DFT results

LaPd₂B₂C (I4/mmm, no. 139), (213) surface plane by DFT-r2SCAN -> work function φ 3.4 eV
HfTa₂C₃ (Immm, no. 71), (103) surface plane by DFT-r2SCAN -> work function φ 3.3 eV
Nb₄VZnSb₂ (I4/mcm, no. 140), (211) surface plane by DFT-r2SCAN -> work function φ 3.7 eV
L21 YAg₂In, (110) surface plane by DFT-r2SCAN -> work function φ 3.8 eV
YRh₂Ge₂ (I4/mmm, no. 139), (001) surface plane by DFT-PBEsol -> work function φ 3.0 eV
Zr₅ZnSb₃ (P6₃/mcm, no. 193), (112̄2) surface plane by DFT-r2SCAN -> work function φ 3.8 eV
Ca₂Pd₄Ga₃ (Cmce, no. 64), (150) surface plane by DFT-r2SCAN -> work function φ 3.6 eV
Ti₂V₂Ru (I4/mmm, no. 139), (110) surface plane by DFT-r2SCAN -> work function φ 4.6 eV
ZrCuGe₂ (P4/nmm, no. 129), (001) surface plane by DFT-r2SCAN -> work function φ 4.9 eV
Zr₃Pt₄ (R3̄, no. 148), (101̄0) surface plane by DFT-r2SCAN -> work function φ 3.8 eV
Hf₄ZnN₂ (Cmcm, no. 63), (023) surface plane by DFT-r2SCAN -> work function φ 3.5 eV
HfReSi (P6̄2m, no. 189), (101̄0) surface plane by DFT-r2SCAN -> work function φ 4.2 eV
NbV₃C₂ (Imma, no. 74), (013) surface plane by r²SCAN+rVV10 -> work function φ 4.4 eV
full-Heusler Co₂ZrSn, (331) surface plane by DFT-r2SCAN -> work function φ 3.7 eV
Ni8GaAs2 (Immm), (110) surface, no spin by r²SCAN+rVV10 -> work function φ 4.6 eV
CaRhBi (Pnma), (100) surface by DFT-PBEsol -> work function φ 4.0 eV
Ti₂Si (I4/mcm, no. 140), (201) surface plane by DFT-PBEsol -> work function φ 3.8 eV
Sc₅Cu₂ (C2/c, no. 15), (301̄) surface plane by DFT-r2SCAN -> work function φ 3.2 eV
IrAl₅ (I4/mcm, no. 140), (110) surface plane by DFT-r2SCAN -> work function φ 4.4 eV
CdTi4N3 (P63/mmc), (10-12) surface by DFT (LDA) -> work function φ 3.6 eV
La₄Bi₃Te (I4/mmm, no. 139), (100) surface plane by r²SCAN+rVV10 -> work function φ 3.3 eV
Nb₁₂InSn₃ (Pmmm, no. 47), (114) surface plane by DFT-PBEsol -> work function φ 4.0 eV
NbFeP (Pnma, no. 62), (013) surface plane, non-spin-polarized by DFT-r2SCAN -> work function φ 4.2 eV
Ho5Tl3 (I4/mcm), (001) surface by DFT-r2SCAN -> work function φ 4.0 eV
MoBe₄ (I4/mmm, no. 139), (101) surface plane by DFT-r2SCAN -> work function φ 4.5 eV
face-centered cubic Cd, (100) surface plane by DFT-r2SCAN -> work function φ 3.9 eV; vs expt.: Cd (P63/mmc): work function = 4.08 eV
YZr₂N₃ (I4/mmm, no. 139), (112) surface plane by DFT-PBEsol -> work function φ 2.1 eV
Pd₂CuGa₆ (P3̄m1, no. 164), (011̄1) surface plane by DFT-r2SCAN -> work function φ 4.4 eV
Li₃LaPd₂ (P6/mmm, no. 191), (0001) surface plane by DFT-r2SCAN -> work function φ 2.8 eV
Ti₈GeSi₇ (P1̄, no. 2), (001) surface plane by DFT-r2SCAN -> work function φ 4.0 eV
V₂Ru (I4/mmm, no. 139), (101) surface plane by DFT-r2SCAN -> work function φ 3.7 eV
Sc₃HfTa₂N₆ (Cmcm, no. 63), (010) surface plane by DFT-r2SCAN -> work function φ 3.2 eV